Computed values

Crystal; Symmetry; System; Method; Remark; Result; experiment
Ta2O5; Pmmn; -; MN15; -; theoretical smallest direct gap 6.197 eV; Ta2O5 (Amm2): band gap = 4.0 eV (powder, diffuse reflectance)
Cs2SnCl2I2; I4/mmm; +1.6% biaxial strain in the (100) plane; WC; -; theoretical band gap 1.51 eV; unstrained Cs2SnCl2I2 (I4/mmm): optical gap = 2.62 eV (powder, diffuse reflectance)
Cs2NaZnF6; Fm-3m; at 8 GPa; HSEsol; doubtful: the average over energy may be far from the value at the Fermi level itself, and can even change the other way; electronic DOS in a window of about ±0.2 eV centered on the Fermi energy 0.800 states/eV per atom; -
HfZrRu2Bi2; P-4m2; -; PET-OMAD-S (machine-learned potential); -; heat of formation -0.29 eV per atom; -
ReNi2; Cmcm; -; r2SCAN; -; mean atomic volume 11.8 Å³/atom; -
Zn8Al; I4/mmm; -; SevenNet-l3i5 (machine-learned potential); -; mean atomic volume 15.4 Å³/atom; -
RbGaH4; F-43m; -; HSE06; -; heat of formation -0.20 eV per atom; -
PdAuAg; I4mm; -; PBEsol; without LO-TO splitting; highest phonon wavenumber at q = 0 (without LO–TO splitting) 184 1/cm; -
Cu2CdSnTe4; I-42m; +1.6% uniaxial strain along [001]; r2SCAN; -; min. optical phonon freq. at Γ (imag. as negative) 44.66 1/cm; -
TiTa3V2N6; R32; -; HSE06; -; heat of formation -1.26 eV per atom; -
TiPt2S3Se3; Cm; -; PET-OMAD-S+D3(BJ) (machine-learned potential); without LO-TO splitting; highest phonon wavenumber at q = 0 (without LO–TO splitting) 410 1/cm; -
WC; Cmcm; -; r2SCAN; without LO-TO splitting; highest phonon wavenumber at q = 0 (without LO–TO splitting) 589 1/cm; -
HgZn4S5; I-4; -; PBEsol; -; "C13 62.85 GPa; C33 99.57 GPa; C44 42.37 GPa; Poisson's ratio (Voigt–Reuss–Hill average) 0.323; aggregate compressional wave velocity V_P 4.745 km/s; transverse sound velocity v_t of the polycrystalline aggregate 2.427 km/s"; -
Ag3GeS4; I-42m; -; PBEsol; -; "C33 84.03 GPa; C44 21.35 GPa; Poisson's ratio (Voigt–Reuss–Hill average) 0.398; aggregate compressional wave velocity V_P 4.215 km/s; transverse sound velocity v_t of the polycrystalline aggregate 1.734 km/s; θ_D from elastic constants 209.8 K"; -
Ti2Pd2LiAg; Amm2; -; r²SCAN+D3(BJ)-ATM; -; heat of formation -0.31 eV per atom; -
AgAlSe2; P-4m2; -; M06-SX; -; theoretical smallest direct gap 2.027 eV; AgAlSe2 (I-42d): band gap = 2.55 eV
GaAl5N6; P3m1; -3% uniaxial strain along [0001]; r2SCAN; -; "energy relative to the unstrained structure 13.55 meV/atom; uniaxial stress (tension positive) -13.41 GPa"; -
Sc3Zn2Ga; P-3m1; -; PET-OMat-S (machine-learned potential); -; mean atomic volume 18.9 Å³/atom; -
Cd3BeS2Te2; R3m; -; PBEsol; without LO-TO splitting; highest phonon wavenumber at q = 0 (without LO–TO splitting) 574 1/cm; -
Co2NiSi3P6; C2; +2.4% biaxial strain in the (010) plane; OFR2; -; mean atomic volume 16.7 Å³/atom; -
KIBr; C2/m; -; mBEEF; -; CBM effective mass 1.24 m_0; -
Ni2CuAl; I-4m2; -; BEEF-vdW; -; "electronic DOS in a window of about ±0.2 eV centered on the Fermi energy 0.532 states/eV per atom; avg. Fermi velocity v_F 4.808 10⁵ m/s; free-carrier plasma energy averaged over all directions 5.450 eV; in-plane Drude plasma frequency 4.824 eV; intraband plasma frequency ω_p (E ∥ c) 6.524 eV; (ρλ)_avg over directions 8.988 10⁻¹⁶ Ω m²"; -
Ca2Bi3; C2/m; -; HSE06; -; electronic DOS in a window of about ±0.4 eV centered on the Fermi energy 0.325 states/eV per atom; -
ScBiS3; R3c; +1.6% uniaxial strain along [1-100]; HSE06; -; "unit-cell parameter a 6.899 Å; c-axis lattice parameter 17.73 Å; D_calc 4.827 g cm⁻³; mean distance to the closest neighbouring atom 2.589 Å; distance from scandium to the closest atom in its first coordination shell 2.554 Å; maximum first-shell Sc–neighbour separation r_max 2.642 Å"; -
SrIn2SnO6; R3; -; v2-sregTM; -; CBM effective mass 0.24 m_0; -
Na3AlAsP; C2/m; -; r2SCAN; -; "maximum phonon frequency at Γ (simulation cell) 389.4 1/cm; mixing energy relative to Na3AlAs2 and Na3AlP2 in the Ibam structure 1.262 meV/atom"; -
PdNi2Ge4; R-3m; -; BEEF-vdW; -; electronic DOS in a window of about ±0.2 eV centered on the Fermi energy 0.394 states/eV per atom; -
CdHg2In3Sb3Se3; Cm; -; MACE-MPA-0 (machine-learned potential); -; bulk modulus B_0 39 GPa; -
Sr2OPo; P4/nmm; -; r²SCAN+D3(BJ); -; "average high-frequency dielectric constant 5.281; static refractive index n(0) averaged over directions 2.298; double refraction (n_e − n_o) -0.117"; -
Ga3AlSbAs3; Amm2; -; GFN1-xTB (tight binding); -; mean atomic volume 24.6 Å³/atom; -
CaO4Br2; Ccce; -; HSE06+D3; -; theoretical band gap 3.68 eV; -
Bi2CrAlO6; R3; on the lattice of Bi2CrGaO6; B3PW91; -; total magnetic moment per atom 0.30 μB per atom; -